Calculations on the Nb-W compound NbW3 (Fm-3m, No. 225) with DFT-r2SCAN yield a volume of 16.3 Å³/atom.

With r2SCAN+rVV10, we obtain for Y6Ir5 (C2/m) a volume of 22.4 Å³/atom.

Calculations on Al4B6O15 (R3, No. 146) with r2SCAN+rVV10 yield a volume of 9.7 Å³/atom.

Calculations on the Th-Zn-Ga compound Th4ZnGa3 (Amm2, No. 38) with DFT-r2SCAN yield a volume of 25.7 Å³/atom.

With DFT-HSE06, we obtain for β-Li3AsO4 a volume of 10.4 Å³/atom.

With r2SCAN+U+rVV10, we obtain for Cs3Mo2Br9 (cesium molybdenum bromide) (P6_3/mmc, No. 194) a volume of 33.5 Å³/atom. As measured, it has a volume of 33.06 Å³/atom (diffraction).

Calculations on Tl2Cu2ZrS4 (thallium copper zirconium sulfide) (C2/m, No. 12) with r2SCAN+rVV10 yield a volume of 20.6 Å³/atom.

Calculations on Ni2AlP (nickel aluminum phosphide) (P2_1/c, No. 14) with DFT-r2SCAN yield a volume of 12.2 Å³/atom.

Calculations on TlIn5S6 (thallium indium sulfide) (P2_1/m, No. 11) with DFT-r2SCAN yield a volume of 25.7 Å³/atom.

Calculations on V5Ru2Os (I4/mmm) with r2SCAN+rVV10 yield a volume of 13.2 Å³/atom.

Calculations on the Ca-Mg-Tl compound CaMgTl (P-62m, No. 189) with DFT-r2SCAN yield a volume of 27.0 Å³/atom.

Calculations on double perovskite WZnBa2O6 with r2SCAN0 yield a volume of 13.2 Å³/atom. Experiment gives it a volume of 13.37 Å³/atom (diffraction).

Calculations on the Hf-Ti-Al compound Hf3Ti2Al3 (R-3m, No. 166) with DFT-r2SCAN yield a volume of 18.3 Å³/atom.

With r2SCAN+rVV10, we obtain for fcc Cu a volume of 11.3 Å³/atom. Measurements on it find a volume of 11.58 Å³/atom (diffraction).

With DFT-r2SCAN, we obtain for Ti3Ru4Si (P4/mmm) a volume of 13.8 Å³/atom.

Calculations on Sc2AlSi (scandium aluminum silicide) (Amm2, No. 38) with DFT-r2SCAN yield a volume of 19.6 Å³/atom.